Calculated properties

We ran B3LYP on X2-yttrium oxyorthosilicate and found that its calculated minimum direct energy gap is 6.71 eV. Measurements on Y2SiO5 (C2/c) find an optical gap of 6.69 eV (8 K).
We ran G0W0@r2SCAN on marcasite-type ruthenium diarsenide (single point on the r2SCAN geometry) and found that its calculated minimum direct energy gap is 1.15 eV.
We ran LAK on MnPSe3 (manganese selenophosphate) (R-3, no. 148) (based on the r²SCAN-rVV10 crystal structure) and found that its calculated minimum direct energy gap is 1.86 eV. In the lab, MnPSe3 (R-3) shows an optical gap of 2.5 eV.
When orthorhombic Ba2SiO4 (Pnma) is calculated with r2SCAN, the calculated minimum direct energy gap is 5.40 eV.
We ran r2SCAN0 on cubic antimony sesquioxide and found that its calculated minimum direct energy gap is 5.49 eV. Experiment gives Sb2O3 (orthorhombic, Pccn) an optical gap of 3.3 eV.
We ran G0W0@r2SCAN on rock-salt lead monotelluride (Fm-3m, no. 225) (based on the r²SCAN-rVV10 crystal structure) and found that its calculated minimum direct energy gap is 1.25 eV. Measurements on it find a smallest direct gap of 0.32 eV (rocksalt, 300 K).
When Tl3PS4 (thallium tetrathiophosphate) (Pnma, no. 62) is calculated with r2SCAN+rVV10, the calculated minimum direct energy gap is 2.20 eV. Measurements on it find a band gap of 2.2 eV (from P K emission and absorption edges, error 0.3 eV, X-ray emission and absorption).
We ran HSE06+D3 on KSi2P3 (C2/c, no. 15) and found that its calculated minimum direct energy gap is 1.73 eV.